compound  symmetry  case  theory  remark  result  measured
Ga5AlN6  Cm  -3.6% uniaxial strain along [010]  DFT (LDA)  -  hole mass (harmonic mean over directions) 0.479 m_e  -
Ag2BaGeS4  I-42m, No. 121  -  DFT-PBEsol  -  hole mass (harmonic mean over directions) 0.495 m_e  -
ZrSi3O8  R3m  on the lattice of GeSi3O8  vdW-DF-C09  -  hole mass (harmonic mean over directions) 1.681 m_e  -
NiPS3  C2/m  +0.5% biaxial strain in the (001) plane  DFT-r2SCAN  -  hole mass (harmonic mean over directions) 1.028 m_e; largest spin moment on one atom 1.363 μB  unstrained NiPS3 (monoclinic layered honeycomb, C2/m): ordered moment 1.05 μB (for Ni, quoted from earlier experiment)
AlLuLaScO6  R3, No. 146  -  DFT (LDA)  doubtful  hole mass (harmonic mean over directions) 1.156 m_e  -
GaAlIn3Y3N8  Cm, No. 8  -  DFT (LDA)  doubtful  hole mass (harmonic mean over directions) 0.897 m_e  -
Si2GeO6  C222, No. 21  -  mBJ  doubtful  hole mass (harmonic mean over directions) 4.000 m_e  -
SnPbS2  R3m, No. 160  -  AM05  -  hole mass (harmonic mean over directions) 0.371 m_e  -
Hf2CaPbO6  P4/mmm, No. 123  external pressure of 3 GPa  DFT-PBE  doubtful  hole mass (harmonic mean over directions) 1.469 m_e  -
Cs2CO3  P63/mcm  -  DFT-PBEsol  -  hole mass (harmonic mean over directions) 1.861 m_e  -
α-silicon nitride  -  (0001) biaxial strain, ε∥ = +1%, ε⊥ = 0  DFT-PBE  doubtful  hole mass (harmonic mean over directions) 1.396 m_e  -
ordered W0.5Mo0.5S0.75Se1.25  P3m1, No. 156  ε_biax = -2% in the (0001) plane  GLLB-SC  -  hole mass (harmonic mean over directions) 1.251 m_e  -
vacancy-ordered double perovskite cesium hexachlorotitanate  -  external pressure of 3 GPa  DFT-PBEsol  doubtful  hole mass (harmonic mean over directions) 1.485 m_e  -
ordered Ge0.25Si0.75O2  Cmmm, No. 65  -  r²SCAN+rVV10  -  hole mass (harmonic mean over directions) 1.250 m_e  -
ZnHfO3  R3c  -  DFT-PBEsol  doubtful  hole mass (harmonic mean over directions) 2.791 m_e  -
Cd6SeSTe4  P3  -  DFT-r2SCAN  -  hole mass (harmonic mean over directions) 0.253 m_e  -